Sc$_2$AgIn (P4/mmm, tetragonal) by r²SCAN => mean imaginary part of the interband dielectric function from 800 to 2500 nm 17
Sr11Re4O24 (I41/a) by r²SCAN => average Bader volume of Sr 16.2 Å³, average Bader volume of Re 8.9 Å³, average Bader volume of O 14.0 Å³
Sc$_3$Hf$_2$Sb$_3$ (P6$_3$/mcm, hexagonal) by r²SCAN => maximum ρλ over the transport axes 28.2 ×10⁻¹⁶ Ω m²
Ba$_3$CaS$_4$ (Cmmm, orthorhombic) by r2SCAN+rVV10 => number of electrons in occupied 5p states per Ba atom 6.0, occupied Ba 5p band center relative to the valence band maximum -11.51 eV, number of electrons in occupied 3p states per S atom 5.5, occupied S 3p band center relative to the valence band maximum -0.92 eV
NaOH·4H$_2$O (P2$_1$2$_1$2$_1$, orthorhombic) by r2SCAN+rVV10 => bandgap pressure coefficient α$_P$ 193 meV/GPa, theoretical band-gap deformation potential dE_g/d ln V -3.23 eV, theoretical a$_V$ (lowest direct gap) -3.14 eV, K 16.7 GPa
BaSrGa4O8 (Imm2) by r²SCAN => density of states effective mass for electrons 0.37 m0, conduction band effective density of states N$_c$ at 300 K 5.7e+18 cm^-3, E$_{CB2}$ − E$_{CB1}$ 3.00 eV, hole effective mass 5.9 m0, hole DOS mass m$_{dh}$ 8.1 m0, VB effective density of states at 300 K 5.8e+20 cm^-3
TiNb5Sn2 (P-4m2) by r²SCAN => size of the spin moment per titanium atom with spin-orbit interaction included 0.39 Bohr magnetons
SrCa$_2$Ge$_4$ (Immm, orthorhombic) by r²SCAN => EFG tensor eigenvalue V$_{zz}$ for Sr -2.91 ×10²¹ V/m², electric field gradient asymmetry η at the strontium nucleus 0.09, modulus of the strontium nuclear quadrupole coupling e²Qq/h 21.5 MHz, highest zero-field quadrupole resonance frequency of the Sr nuclei 3.58 MHz, EFG tensor eigenvalue V$_{zz}$ for Ca 0.46 ×10²¹ V/m², electric field gradient asymmetry η at the calcium nucleus 0.73
SrGa$_2$As$_2$ (P6$_3$/mmc, hexagonal) by r²SCAN => modulus of the gallium nuclear quadrupole coupling e²Qq/h 26.8 MHz, highest zero-field quadrupole resonance frequency of the Ga nuclei 13.4 MHz, EFG tensor eigenvalue V$_{zz}$ for As -8.93 ×10²¹ V/m², electric field gradient asymmetry η at the arsenic nucleus 0.00, modulus of the arsenic nuclear quadrupole coupling e²Qq/h 67.2 MHz, highest zero-field quadrupole resonance frequency of the As nuclei 33.6 MHz
Sr6Cu3N5 (P42mc) by r²SCAN => elastic stiffness constant C$_{11}$ 130 GPa, elastic stiffness constant C$_{12}$ 34.5 GPa, elastic stiffness constant C$_{13}$ 44.9 GPa, elastic stiffness constant C$_{33}$ 98.6 GPa, elastic stiffness constant C$_{44}$ 27.9 GPa, elastic stiffness constant C$_{66}$ 22.0 GPa
ScCu5Ga2 (P4/mmm) by r²SCAN => optical reflectivity R at 450 nm 47 %, optical reflectivity R at 550 nm 50 %, optical reflectivity R at 633 nm 57 %, optical reflectivity R at 650 nm 60 %
CaFe$_2$Sb$_2$(PO$_4$)$_6$ (R$\bar{3}$, rhombohedral) by r2SCAN+U => average QTAIM charge of Ca 1.71 e, average QTAIM charge of Fe 2.09 e, average QTAIM charge of Sb 3.27 e, average QTAIM charge of P 3.90 e, average QTAIM charge of O -1.49 e
BaAg$_6$In$_{12}$ (R$\bar{3}$m, rhombohedral) by r²SCAN => hyperbolic spectral bandwidth Δ(ħω) 0.00 eV, mean imaginary part of the interband dielectric function from 800 to 2500 nm 79
Y3SiO (Pnma) by r²SCAN => saturation magnetization 0.11 T, spin polarisation at the Fermi level 24 %
Zr$_2$Pt$_3$Si$_4$ (Cmce, orthorhombic) by r²SCAN => distance between the nearest platinum and silicon atoms 2.40 Å, distance between the nearest zirconium and silicon atoms 2.88 Å
cobalt(II) niobate (C2/m, monoclinic) by r2SCAN+U => average Bader volume of Co 10.3 Å³, average Bader volume of Nb 9.5 Å³, average Bader volume of O 13.6 Å³
Ti5MoC6 (C2/m) by r²SCAN => average QTAIM charge of Ti 1.78 e, average QTAIM charge of Mo 1.60 e, average QTAIM charge of C -1.75 e
LaGdZn$_2$As$_2$O$_2$ (P4mm, tetragonal) by r²SCAN => in-plane electron effective mass m*$_{ab}$ 0.20 m0, effective mass of electrons along the crystallographic c axis 1.3 m0
Li$_3$ClF$_2$ (Immm, orthorhombic) by HSE => theoretical smallest direct band-gap energy E$_g$,dir 8.30 eV, theoretical E$_g$^SOC 8.16 eV
YAg$_3$ (Pmmn, orthorhombic) by r²SCAN => EFG tensor eigenvalue V$_{zz}$ for Y 1.99 ×10²¹ V/m², electric field gradient asymmetry η at the yttrium nucleus 0.64
ScPd6In8 (R-3) by r²SCAN => density of states at the Fermi energy 0.27 per eV per atom
HfZrRh$_2$ (Cmcm, orthorhombic) by r²SCAN => average QTAIM charge of Hf 1.67 e, average QTAIM charge of Zr 1.63 e, average QTAIM charge of Rh -1.65 e
Fr3Bi2Cl9 (P-3m1) by r2SCAN+rVV10 shifted to the HSE06 gap => E$_{onset}$ (direct absorption, α = 1/μm) 3.90 eV, theoretical absorption threshold measured from the band-gap energy 0.03 eV, E$_{onset}$ (direct absorption, α = 10/μm) 4.20 eV, direct contribution to the absorption coefficient at 589 nm 0.00 per μm, ideal PCE at 0.5 μm absorber thickness (direct transitions only) 0.1 %
barium molybdate(VI) (C2/m, monoclinic) by r²SCAN => average volume per atom 18.8 A^3/atom [measured: BaMoO4 (I41/a): volume 16.67 Å³/atom (298 K, diffraction)]